We ran B1WC on rhombohedral ordered Mg₀.₇₅Zn₀.₂₅Se₀.₅Te₀.₅ (#160) and found that its average volume per atom is 28 Å³ per atom.
We ran PET-MAD-S 1.6 (machine-learned potential) on In3P2N (Imm2) and found that its average volume per atom is 22 Å³ per atom.
When YOI (R-3m) is calculated with optPBE-vdW, the average volume per atom is 24 Å³ per atom.
We ran r²SCAN on Sc3InO (Pm-3m) and found that its average volume per atom is 17 Å³ per atom.
We ran HSE06 on cubic AlNiCoNb (#216) (+2% strain applied along the [111] axis) (remark: doubtful) and found that its average volume per atom is 14 Å³ per atom.
We ran SG4 on rhombohedral In₃BAsSb₃ (#160) and found that its average volume per atom is 29 Å³ per atom.
When rhombohedral MgSc₂Se₄ (magnesium scandium selenide) (#166) is calculated with r²SCAN+rVV10, the average volume per atom is 27 Å³ per atom.
We ran LDA on monoclinic ordered Al₁.₅Ga₀.₅S₂Te (#8) and found that its average volume per atom is 24 Å³ per atom.
We ran PBEsol on tetragonal GaNiPt₂ (#123) and found that its average volume per atom is 14 Å³ per atom.
We ran PBEsol on hexagonal SnAgSc (#187) and found that its average volume per atom is 20 Å³ per atom. When SnAgSc (P-62m) is measured, the volume is 20.94 Å³/atom (293 K, diffraction).
We ran r²SCAN+SOC on MgCd2ZnSSe3 (Pm) and found that its average volume per atom is 26 Å³ per atom.
We ran r²SCAN on cubic In₄Rh₃Ir (#229) and found that its average volume per atom is 17 Å³ per atom.
We ran PBEsol on hexagonal NiMn (#187) (remark: not the ground state; doubtful) and found that its average volume per atom is 10 Å³ per atom. In the lab, NiMn (P4/mmm) shows a volume of 11.89 Å³/atom (diffraction).
We ran HSE06 on cubic NbO₂ (niobium(IV) oxide) (#205) and found that its average volume per atom is 11 Å³ per atom. Measurements on NbO2 (I41/a) find a volume of 11.59 Å³/atom (diffraction).
When rhombohedral SnPb₃S₂Se₂ (#166) is calculated with r²SCAN, the average volume per atom is 27 Å³ per atom.
We ran r²SCAN on hexagonal BP (boron monophosphide) (#194) (at 2 gigapascals) and found that its average volume per atom is 10 Å³ per atom. In experiments on BP (F-43m) at ambient pressure, the volume is 11.68 Å³/atom (diffraction).
When monoclinic HgCu₂SiSeTe₃ (#8) (-3.6% strain applied along the [100] axis) is calculated with PBEsol, the average volume per atom is 26 Å³ per atom.
We ran HSE06 on tetragonal Sn₄CoFe (#97) (remark: doubtful) and found that its average volume per atom is 20 Å³ per atom.
We ran MACE-MPA-0 (machine-learned potential) on cubic Sc₃LaS₄ (#221) ((001) biaxial strain, ε = -0.75%) and found that its average volume per atom is 20 Å³ per atom.
When hexagonal Hf₂GeN (#194) ((0001) biaxial strain, ε = -2.4%) is calculated with r²SCAN-L, the average volume per atom is 15 Å³ per atom.
We ran PBEsol on tetragonal Pt₅Co (#123) and found that its average volume per atom is 14 Å³ per atom.
When orthorhombic ZnGe (#36) is calculated with LDA, the average volume per atom is 19 Å³ per atom.
We ran optB86b-vdW on cubic Zn₂AgHf (#216) and found that its average volume per atom is 17 Å³ per atom.
We ran r²SCAN on tetragonal CdAs₂ (cadmium diarsenide) (#98) (-2.4% strain applied along the [110] axis) and found that its average volume per atom is 25 Å³ per atom.